Mn3SeS2 (space group I4/mmm), transition: Néel; r2SCAN+rVV10 fit to orders; mean-field Néel temperature T_N from energy mapping 326 K; Curie–Weiss temperature Θ_CW from exchange parameters fitted to magnetic orderings -537 K; magnon bandwidth from energy mapping 42 meV; magnon velocity v_m by energy-mapping analysis 18.3 km s⁻¹
titanium arsenide (space group P63/mmc); r2SCAN; electrical resistivity of a square nanowire 8 nm wide at room temperature (r2SCAN) 53.4 μΩ-cm
strontium nitride iodide (space group R-3m); r2SCAN; r2SCAN high-frequency relative permittivity 5.04
tin selenide (space group Pnma); HSE06+D3; V/N 25 Å3/atom; vs expt.: SnSe (Fm-3m): volume 27.27 Å³/atom (diffraction)
BiNa3Te4 (space group I-43m); r2SCAN+rVV10; net spin moment 0.0 μB per atom
ordered AgGaSe1.5S0.5 (space group C2); HSE06; calculated direct gap E_g^dir 1.59 eV; mass per unit volume 5.35 g/cm³; energy relative to competing phases 3 meV per atom
OsLi4H6 (space group R-3c); r2SCAN+rVV10; largest Brillouin scattering figure of merit n⁷p²/ρv 382.9 10⁻⁹ m² s/kg; mean refractive index change per unit pressure 27.22 10⁻³ per GPa; highest photoelastic stress coefficient 17.7 per TPa; maximum M_2 (longitudinal acoustic mode) 16.71 10⁻¹⁵ s³/kg
K2ZnC2O6 (space group R-3m); r2SCAN; V/N 12 Å3/atom
Be3OsV2 (space group P63/mmc); r2SCAN; mass per unit volume 7.98 g/cm³; cohesive energy 5.04 eV per atom; DOS at the Fermi level 0.72 per eV per atom
rubidium cadmium bromide (space group I4/mcm); r2SCAN+rVV10; calculated direct gap E_g^dir 2.10 eV
PbBa (space group Cmcm); PBEsol; twice the first moment of the Eliashberg function α²F(ω) 14 meV²; Allen–Dynes logarithmic average frequency 6.6 meV
PdPbF6 (space group R-3m); r2SCAN+rVV10; mass per unit volume 6.77 g/cm³; cohesive energy 3.57 eV per atom
SbSeBr (space group Pnma); HSE06; calculated direct gap E_g^dir 2.07 eV; mass per unit volume 4.85 g/cm³; energy relative to competing phases -19 meV per atom; vs expt.: density 5.57 g/cm³ (298 K, X-ray)
ZnTl2I4 (space group P21); r2SCAN; net spin moment 0.0 μB per atom
delafossite CuTaN2 (space group R-3m); r2SCAN+rVV10 with independent particles and HSE06's gap; independent-particle electronic dielectric constant 11.21; spread of the absorption onset energy E_onset between polarisations 0.00 eV; maximum theoretical power conversion efficiency (PCE) of a solar absorber layer 500 nm thick 24.1 %; α at λ = 589 nm 16.95 per μm
KSbTe2 (space group R-3m), temperature: 600, carriers: holes, doping: 19; AMSET in r2SCAN with spin-orbit coupling; Seebeck coefficient calculated with AMSET at 600 K and a hole concentration of 10¹⁹ cm⁻³ 587 uV/K
NbKN2 (space group I-42d); B3LYP; calculated electronic band gap 3.5 eV
Be2Pt3Sr (space group P6/mmm); PBEsol; intrinsic resistivity at 300 K 8 μΩ-cm
calcium bromide chloride (space group Pca21); r2SCAN+rVV10; formation energy -2.5 eV per atom
ZnNa2Br4 (space group Pnma); r2SCAN+rVV10; V/N 29 Å3/atom; vs expt.: volume 29.81 Å³/atom (diffraction)
ZnBe3Ca (space group I4mm); r2SCAN; formation energy 0.1 eV per atom
Ba2GePoO6 (space group Fm-3m); r2SCAN; average electron effective mass 0.31 m0
BaTaO2N (space group Pmc21); PBEsol; mass per unit volume 8.79 g/cm³
Sb5Te4 (space group C2/m); PBEsol; net spin moment 0.0 μB per atom